Calculated properties

Task: estimate the DFT-PBEsol result for C4 Ga1 Hg1 N4 S4 [#82].
Answer: density of states within about 0.4 eV of the Fermi energy 0.192 states/eV per atom

Task: estimate the SevenNet-l3i5 (machine-learned potential) result for Nb2Ti4Ta3 [P-3m1].
Answer: E_form 0.0 eV atom⁻¹

Q: What does LDA (VWN) give for pyrite-type iridium disulfide?
A: The calculated VBM–CBM gap is 0.0 eV.
Measurements on IrS2 (orthorhombic, Pnma) find an optical gap of 0.9 eV (polycrystal, p-type).

Task: estimate the DFT-PBEsol result for MgAl2O4 [Cmcm] (+3.6% biaxial strain in the (001) plane).
Answer: atomic volume 9 Å^3/atom
As measured, unstrained MgAl2O4 (Fd-3m) has a volume of 9.87 Å³/atom (diffraction).

Q: What does DFT-PBEsol give for fergusonite lutetium niobate [#15]?
A: The onset of the high-absorption region (α ≥ 10/μm) is 4.085 eV, the power reflection coefficient at 589 nm is 16.67 %, the optical constant n at 589 nm is 2.380, the imaginary refractive index (589 nm) is 0.000 and the optical constant n at 193 nm is 2.535.

Q: What does rMS-RPBEl give for C5 V4 W1 [#156]?
A: The density of states within about 0.2 eV of the Fermi energy is 0.598 states/eV per atom.

Task: estimate the DFT-PBEsol result for Ga5 Ir1 U1 [#123] (+1.5% strain along the [100] axis, no transverse cell relaxation).
Answer: density of states within about 0.2 eV of the Fermi energy 0.600 states/eV per atom, elastic strain energy 2.975 meV atom⁻¹ and uniaxial tensile stress (negative in compression) 3.566 GPa

Q: What does AM05 give for delafossite PtCoO2 (+3% strain along the [0001] axis, no transverse cell relaxation)?
A: The density of states within about 0.2 eV of the Fermi energy is 0.298 states/eV per atom, the mean magnitude of the group velocity on the Fermi surface is 4.408 10⁵ m/s, the elastic strain energy is 17.72 meV atom⁻¹ and the uniaxial tensile stress (negative in compression) is 17.48 GPa.

Task: estimate the DFT-HSE06 result for PbTe (lead telluride) [#194] (+2% strain along the [0001] axis, no transverse cell relaxation).
Answer: calculated VBM–CBM gap 0.6 eV
Experimentally, unstrained PbTe (phase not stated) has a band gap of 0.3 eV (298 K, from conductivity slope or optical absorption edge, not stated which).

Q: What does SevenNet-l3i5 (machine-learned potential) give for Ni6 Zn1 Zr1 [#187] (remark: without LO-TO splitting)?
A: The ω_max(Γ) is 281 1/cm.

Task: estimate the MACE-MPA-0 (machine-learned potential) result for rutile VO2 [P42/mnm] (-1.5% uniaxial strain along [110]).
Answer: atomic volume 10 Å^3/atom
When unstrained VO2 (P42/mnm) is measured, the volume is 9.77 Å³/atom (diffraction).

Task: estimate the DFT-HSE06 result for C1 N2 Ti1 Zr2 [#156].
Answer: density of states within about 0.2 eV of the Fermi energy 0.240 states/eV per atom

Task: estimate the DFT (LDA) result for Na2 O4 Rb1 Tc1 [#82].
Answer: calculated minimum direct energy gap 0.965 eV

Q: What does DFT-HSE06 give for Sc3HfCd4 [P4/mmm] (remark: without LO-TO splitting)?
A: The ω_max(Γ) is 199 1/cm.

Task: estimate the PET-OMat-S (machine-learned potential) result for SrPdFeAs2 [F222] (+0.8% uniaxial strain along [001]).
Answer: elastic strain energy 0.090 meV atom⁻¹ and uniaxial tensile stress (negative in compression) 0.129 GPa

Q: What does r2SCAN+rVV10 give for TiZrSnSe6 [P312]?
A: The elastic modulus C44 is 8.81 GPa and the Poisson's ratio from the Hill-averaged bulk and shear moduli is 0.266.

Task: estimate the r2SCAN+SOC result for Au4 La3 Pb4 Y1 [#12] (lattice parameters set to La3YAu4Ge4 values).
Answer: calculated VBM–CBM gap 0.0 eV

Q: What does AM05 give for YBO2Se [Cmc21] (-1.2% uniaxial strain along [010])?
A: The electron effective mass is 1.22 m0.

Q: What does DFT-PBEsol give for ordered TaTiS3Te0.5Se0.5 [#8]?
A: The density of states within about 0.4 eV of the Fermi energy is 0.459 states/eV per atom.

Task: estimate the DFT (LDA) result for Ir1 Nb1 O6 Pb2 [#225].
Answer: Poisson's ratio from the Hill-averaged bulk and shear moduli 0.420, longitudinal acoustic velocity (polycrystalline average) 5.036 km s⁻¹, S-wave velocity of the polycrystalline material 1.866 km s⁻¹ and elastic Debye temperature θ_D 272.1 K

Task: estimate the LAK result for Hf3 N5 Nb2 [#12] (remark: doubtful: it includes the strain energy of another functional's geometry).
Answer: E_form -1.5 eV atom⁻¹

Task: estimate the rSCAN result for HfSi (hafnium monosilicide) [#194].
Answer: calculated VBM–CBM gap 0.0 eV

Q: What does DFT-PBEsol give for Co2 Ir3 Pt5 Si5 [#160]?
A: The calculated VBM–CBM gap is 0.0 eV.

Q: What does MACE-MPA-0 (machine-learned potential) give for ordered Hf0.75Zr0.25O2 [#115] (ε_biax = -3% in the (110) plane)?
A: The atomic volume is 11 Å^3/atom.

Q: What does PET-MAD-S 1.6 (machine-learned potential) give for BaSrZr2O6 [Imm2] (-1% uniaxial strain along [100])?
A: The elastic strain energy is 1.031 meV atom⁻¹ and the uniaxial tensile stress (negative in compression) is -2.299 GPa.

Task: estimate the r2SCAN+D3(BJ) result for C7H4Cl2Se [#11].
Answer: crystallographic density D_x 2.102 g/cm^3, mean nearest-neighbor separation 1.297 Å, a-axis length 3.899 Å, b-axis lattice constant 12.75 Å, unit-cell edge length c 7.569 Å and angle between the a and c axes of the conventional cell 92.44 degrees

Task: estimate the SevenNet-l3i5 (machine-learned potential) result for C1 Co1 Fe2 Sc1 [#123].
Answer: E_form -0.3 eV atom⁻¹

Task: estimate the DFT-PBEsol result for Co2 Pd2 Pt1 [#107] (lattice parameters set to Co2Pd2Ni values).
Answer: density of states within about 0.2 eV of the Fermi energy 1.092 states/eV per atom, near-E_F spin polarization -29.58 %, maximum spin magnetic moment on a single atom 1.758 μ_B and orbital contribution to the magnetic moment of the most magnetic element 0.056 μ_B

Q: What does AM05 give for ordered Ga0.5Al0.5P0.5Sb0.5 [#10] (remark: doubtful: it includes the strain energy of another functional's geometry)?
A: The E_form is 0.0 eV atom⁻¹.

Q: What does TASK give for Cs2LiYI6 [Fm-3m] (-1% uniaxial strain along [110]) (remark: doubtful)?
A: The reciprocal of the direction-averaged inverse hole effective mass is 1.037 m0.

Q: What does DFT-r2SCAN give for Al1 Ba2 Ge1 P1 [#11]?
A: The atomic volume is 33 Å^3/atom.

Task: estimate the DFT-HSE06 result for Ag1 Al1 Si1 Te4 [#82].
Answer: atomic volume 31 Å^3/atom